BaBiSbO6 (P312, No. 149) was studied in PBEsol, where its stiffness matrix element C33 equals 90.36 GPa, its stiffness matrix element C44 equals 31.61 GPa, its Poisson's ratio ν_H in the Hill approximation equals 0.314, its polycrystalline longitudinal sound velocity equals 4.543 km s⁻¹, its isotropic aggregate V_S equals 2.367 km s⁻¹ and its elastic Debye temperature θ_D equals 309.6 K. Within mBEEF, tetragonal YNbO4 (I41/a) is found to have a theoretical band gap E_g of 4.40 eV. Experimentally, YNbO4 (monoclinic fergusonite, C2/c) has a band gap of 4.55 eV (powder, UV-vis diffuse reflectance). MgLu3C (Pm-3m, No. 221) was studied in PET-OMAD-S (machine-learned potential), where its polycrystalline shear modulus in the Voigt-Reuss-Hill approximation equals 52.73 GPa, its Hill-averaged Young's modulus equals 129.4 GPa, its stiffness matrix element C11 equals 159.9 GPa, its stiffness matrix element C12 equals 38.31 GPa, its stiffness matrix element C44 equals 47.93 GPa and its Poisson's ratio ν_H in the Hill approximation equals 0.227. Ag2LiAsTeSe3 (P1, No. 1) was studied in HSE06, where its volume equals 26.5 Å3/atom. B3As2N (P3m1) was studied in PET-OMat-S (machine-learned potential), where its formation energy from the elements equals 0.17 eV per atom. TaW2MoSi8 (Pmmm) was studied in PBEsol, where its volume equals 13.6 Å3/atom. Within SevenNet-l3i5 (machine-learned potential), RuNi2Al3 (P-3m1, No. 164) is found to have a polycrystalline shear modulus in the Voigt-Reuss-Hill approximation of 48.91 GPa, a Hill-averaged Young's modulus of 134.5 GPa, a stiffness matrix element C11 of 255.6 GPa, a stiffness matrix element C12 of 147.0 GPa, a stiffness matrix element C13 of 136.3 GPa and a stiffness matrix element C33 of 267.1 GPa. Within PBEsol, Co2NiSi3P6 (C2, No. 5) (under an applied pressure of 8 GPa) (remark: without LO-TO splitting) is found to have a maximum zone-center phonon frequency (no LO-TO splitting) of 564 cm⁻¹. Within PBEsol, CsRbPb2STe2 (Cm, No. 8) is found to have a directionally averaged hole effective mass (harmonic mean) of 1.013 mₑ, a polycrystalline shear modulus in the Voigt-Reuss-Hill approximation of 3.60 GPa, a Hill-averaged Young's modulus of 9.93 GPa, a highest Γ-point phonon frequency of the simulation cell of 234.8 cm⁻¹, an alloy formation enthalpy from the C2/m parent compounds Cs2Pb2STe2 and Rb2Pb2STe2 of 2.054 meV per atom and a Poisson's ratio ν_H in the Hill approximation of 0.378. Zr3Se2S (R32, No. 155) was studied in WC, where its formation energy from the elements equals -1.58 eV per atom. Within PBEsol, Hg3SSe2 (P3m1) (at 4 GPa) (remark: without LO-TO splitting) is found to have a maximum zone-center phonon frequency (no LO-TO splitting) of 290 cm⁻¹. BaYAu2 (P4/mmm, No. 123) was studied in PBEsol, where its stiffness matrix element C33 equals 100.7 GPa, its stiffness matrix element C44 equals 19.37 GPa, its Drude plasma energy ħω_p averaged over directions equals 4.566 eV, its unscreened plasma energy in the basal plane equals 4.561 eV, its Drude plasma frequency for light polarized along c equals 4.575 eV and its product of resistivity and electron mean free path, averaged over directions equals 12.41 10⁻¹⁶ Ω m².